Within DFT-HSE06, Hf2SnBaO6 (space group Fm-3m) is found to have a volume per atom of 14.3 Å3/atom. In experiments on AlAs (F-43m), the volume is 22.67 Å³/atom (diffraction). AlAs (space group I4/mmm) was studied in GFN1-xTB (tight binding), where its volume per atom equals 16.5 Å3/atom. SnPtS2Te2 (space group P2/m) was studied in DFT (LDA), where its volume per atom equals 23.6 Å3/atom. CoNiAg6 (space group Cmmm) was studied in DFT-PBEsol, where its volume per atom equals 15.3 Å3/atom. VNbMgO6 (space group Cm) was studied in DFT-PBEsol, where its volume per atom equals 11.6 Å3/atom. Within PET-OMat-S (machine-learned potential), AuHf4GeC2 (space group P-6m2) (+1.5% biaxial strain in the (0001) plane) is found to have a volume per atom of 16.6 Å3/atom. Ti4Zr3HfGe4 (space group Amm2) (-3.6% biaxial strain in the (010) plane) was studied in DFT-PBEsol, where its volume per atom equals 16.6 Å3/atom. Within DFT-r2SCAN, Al5In2P3As4 (space group R3m) is found to have a volume per atom of 23.3 Å3/atom. Within rev-vdW-DF2, Sn3WS2Se6 (space group P2/m) is found to have a volume per atom of 24.4 Å3/atom. Experimentally, unstrained SiS2 (Ibam) has a volume of 24.96 Å³/atom (diffraction). Within SevenNet-0+D3(BJ) (machine-learned potential), orthorhombic SiS2 (space group Ibam) (-3% biaxial strain in the (010) plane) is found to have a volume per atom of 22.9 Å3/atom. Within DFT-PBEsol, NiSc3 (space group Cmcm) is found to have a volume per atom of 19.9 Å3/atom. Fr2AsOF5 (space group I4mm) (-2.4% uniaxial strain along [110]) was studied in DFT-PBEsol, where its volume per atom equals 21.1 Å3/atom.